1. orthorhombic ruthenium niobium oxide RuNbO4 in Cmmm: LDA (VWN) density of states within about 0.2 eV of the Fermi level 0.658 states/eV per atom, spin polarisation near the Fermi level -37.37 %, largest spin moment on one atom 0.566 μB
2. tetragonal ordered Ge0.5Si0.5S2 in I-4, [110] axis strained uniaxially by +2.4%: HSE calculated band gap 3.6 eV
3. orthorhombic iron gallium nitride Fe2GaN3 in Imm2, +1.2% isotropic strain within the (100) plane: GGA-PBEsol density of states within about 0.2 eV of the Fermi level 0.612 states/eV per atom, energy relative to the unstrained cell 3.275 meV/atom, mean in-plane stress, positive in tension 4.199 GPa
4. hexagonal calcium mercury lead selenide CaHgPbSe3 in P-6: PBE0@PBE calculated band gap 1.4 eV
5. Dy2CoSi2 in C2/m: GGA-PBE lattice constant a 10.44 Å, lattice constant b 4.131 Å, lattice constant c 9.990 Å, β of the conventional cell 119.3 °; vs lab value: a = 10.395, b = 4.134, c = 9.966 Å (on the paper's own axes)
6. AuInI4 in R-3m: PBE+D3(BJ) formation energy -0.5 eV/atom
7. chalcopyrite copper indium selenide, [110] axis strained uniaxially by +2.4%: GGA-PBEsol volume 24 Å³/atom; vs lab value: unstrained CuInSe2 (I-42d): volume 24.30 Å³/atom (293 K, diffraction)
8. trigonal hafnium zirconium oxide HfZr2O6 in P-3m1, at a pressure of 8 GPa: optB86b-vdW calculated smallest direct gap 3.777 eV